h-BN (P6_3/mmc), (0001)-plane biaxial strain: +1%, cell clamped out of plane; optB88-vdW; calculated smallest direct gap 3.595 eV [expt.: BN (hexagonal (h-BN), P63/mmc): smallest direct gap = 6.4 eV (film, 300 K, photocurrent spectroscopy)]